- D03 Cu3Al: r2SCAN meta-GGA pressure coefficient of the highest-frequency mode 3.6 cm-1/GPa, mode Grüneisen parameter of the highest-frequency phonon 1.82, smallest Gruneisen parameter of phonon modes at 50 cm-1 and above 1.82, incompressibility 151 GPa
- cubic ZnCr2Se4 (Fd-3m, No. 227): r2SCAN meta-GGA pressure coefficient of the highest-frequency mode 5.2 cm-1/GPa, mode Grüneisen parameter of the highest-frequency phonon 1.37, smallest Gruneisen parameter of phonon modes at 50 cm-1 and above -0.1, incompressibility 78 GPa [lab value: bulk modulus 74.2 GPa (powder, 300 K, synchrotron XRD in diamond anvil cell)]
- Nb3AlC2 (P63/mmc): r2SCAN meta-GGA pressure coefficient of the highest-frequency mode 4.6 cm-1/GPa, mode Grüneisen parameter of the highest-frequency phonon 1.54, smallest Gruneisen parameter of phonon modes at 50 cm-1 and above 1.09, incompressibility 212 GPa
- orthorhombic Y2FeC4 (Ibam, No. 72): r2SCAN meta-GGA pressure coefficient of the highest-frequency mode 3.8 cm-1/GPa, mode Grüneisen parameter of the highest-frequency phonon 0.43, smallest Gruneisen parameter of phonon modes at 50 cm-1 and above 0.17, incompressibility 147 GPa
- A15 trichromium silicide: r2SCAN meta-GGA pressure coefficient of the highest-frequency mode 5.3 cm-1/GPa, mode Grüneisen parameter of the highest-frequency phonon 1.81, smallest Gruneisen parameter of phonon modes at 50 cm-1 and above 0.49, incompressibility 142 GPa
- stannite Cu2HgSnSe4 (I-42m, No. 121): r2SCAN meta-GGA pressure coefficient of the highest-frequency mode 5.5 cm-1/GPa, mode Grüneisen parameter of the highest-frequency phonon 1.45, smallest Gruneisen parameter of phonon modes at 50 cm-1 and above -0.6, incompressibility 60 GPa
- orthorhombic ordered In0.5Al0.5N (Pmc21, No. 26): r2SCAN meta-GGA pressure coefficient of the highest-frequency mode 5.6 cm-1/GPa, mode Grüneisen parameter of the highest-frequency phonon 1.34, smallest Gruneisen parameter of phonon modes at 50 cm-1 and above -0.5, incompressibility 173 GPa
- 8H-ZnS (P63mc): r2SCAN meta-GGA pressure coefficient of the highest-frequency mode 4.9 cm-1/GPa, mode Grüneisen parameter of the highest-frequency phonon 1.13, smallest Gruneisen parameter of phonon modes at 50 cm-1 and above -1.1, incompressibility 78 GPa [lab value: ZnS (phase not stated): bulk modulus 80.41 GPa (273 K)]
- orthorhombic Fe3Al2Si4 (Cmcm, No. 63): r2SCAN meta-GGA pressure coefficient of the highest-frequency mode 4.2 cm-1/GPa, mode Grüneisen parameter of the highest-frequency phonon 1.67, smallest Gruneisen parameter of phonon modes at 50 cm-1 and above 0.87, incompressibility 190 GPa
- orthorhombic NbFeAs (Pnma, No. 62): r2SCAN meta-GGA pressure coefficient of the highest-frequency mode 3.3 cm-1/GPa, mode Grüneisen parameter of the highest-frequency phonon 1.81, smallest Gruneisen parameter of phonon modes at 50 cm-1 and above 0.9, incompressibility 161 GPa
- BiOS (I4/mmm): r2SCAN+rVV10 pressure coefficient of the highest-frequency mode 6.1 cm-1/GPa, mode Grüneisen parameter of the highest-frequency phonon 0.97, smallest Gruneisen parameter of phonon modes at 50 cm-1 and above 0.7, incompressibility 82 GPa
- BGO (bismuth orthogermanate): r2SCAN meta-GGA pressure coefficient of the highest-frequency mode 4.5 cm-1/GPa, mode Grüneisen parameter of the highest-frequency phonon 0.31, smallest Gruneisen parameter of phonon modes at 50 cm-1 and above -0.8, incompressibility 58 GPa
- tetragonal Hg3BeTe4 (I-42m, No. 121): r2SCAN+rVV10 pressure coefficient of the highest-frequency mode 16.5 cm-1/GPa, mode Grüneisen parameter of the highest-frequency phonon 1.85, smallest Gruneisen parameter of phonon modes at 50 cm-1 and above 1.4, incompressibility 47 GPa
- cubic TmHg (Pm-3m, No. 221): r2SCAN meta-GGA pressure coefficient of the highest-frequency mode 2.9 cm-1/GPa, mode Grüneisen parameter of the highest-frequency phonon 2.80, smallest Gruneisen parameter of phonon modes at 50 cm-1 and above 2.8, incompressibility 80 GPa
- B2 nickel monoaluminide (Pm-3m, No. 221): r2SCAN meta-GGA pressure coefficient of the highest-frequency mode 3.4 cm-1/GPa, mode Grüneisen parameter of the highest-frequency phonon 1.93, smallest Gruneisen parameter of phonon modes at 50 cm-1 and above 1.93, incompressibility 177 GPa [lab value: bulk modulus 166 GPa]
- trigonal ordered MoSe1.5S0.5 (P3m1, No. 156): r2SCAN+rVV10 pressure coefficient of the highest-frequency mode 2.9 cm-1/GPa, mode Grüneisen parameter of the highest-frequency phonon 0.26, smallest Gruneisen parameter of phonon modes at 50 cm-1 and above 0.2, incompressibility 39 GPa
- orthorhombic Sr3Al2Ge2 (Immm, No. 71): r2SCAN meta-GGA pressure coefficient of the highest-frequency mode 9.3 cm-1/GPa, mode Grüneisen parameter of the highest-frequency phonon 1.04, smallest Gruneisen parameter of phonon modes at 50 cm-1 and above 0.5, incompressibility 44 GPa
- trigonal SnP2O6F2 (P-3, No. 147): r2SCAN+rVV10 pressure coefficient of the highest-frequency mode 3.2 cm-1/GPa, mode Grüneisen parameter of the highest-frequency phonon 0.08, smallest Gruneisen parameter of phonon modes at 50 cm-1 and above 0.03, incompressibility 27 GPa
- tetragonal Ba3GeO5 (I4/mcm, No. 140): r2SCAN meta-GGA pressure coefficient of the highest-frequency mode 4.8 cm-1/GPa, mode Grüneisen parameter of the highest-frequency phonon 0.49, smallest Gruneisen parameter of phonon modes at 50 cm-1 and above 0.19, incompressibility 77 GPa
- orthorhombic Na3TlO2 (Pnma, No. 62): r2SCAN meta-GGA pressure coefficient of the highest-frequency mode 9.7 cm-1/GPa, mode Grüneisen parameter of the highest-frequency phonon 0.91, smallest Gruneisen parameter of phonon modes at 50 cm-1 and above -0.3, incompressibility 42 GPa
- monoclinic lanthanum diarsenide (LaAs2) (P21/c, No. 14): r2SCAN+rVV10 pressure coefficient of the highest-frequency mode 2.7 cm-1/GPa, mode Grüneisen parameter of the highest-frequency phonon 0.79, smallest Gruneisen parameter of phonon modes at 50 cm-1 and above 0.0, incompressibility 68 GPa
- orthorhombic inverse perovskite Sr3SiO: r2SCAN+rVV10 pressure coefficient of the highest-frequency mode 9.6 cm-1/GPa, mode Grüneisen parameter of the highest-frequency phonon 1.33, smallest Gruneisen parameter of phonon modes at 50 cm-1 and above -0.2, incompressibility 52 GPa
- Eu2PI (R-3m): r2SCAN+rVV10 pressure coefficient of the highest-frequency mode 6.0 cm-1/GPa, mode Grüneisen parameter of the highest-frequency phonon 0.93, smallest Gruneisen parameter of phonon modes at 50 cm-1 and above 0.9, incompressibility 35 GPa
- TiV2C2 (Immm): r2SCAN meta-GGA pressure coefficient of the highest-frequency mode 3.3 cm-1/GPa, mode Grüneisen parameter of the highest-frequency phonon 0.99, smallest Gruneisen parameter of phonon modes at 50 cm-1 and above 0.52, incompressibility 207 GPa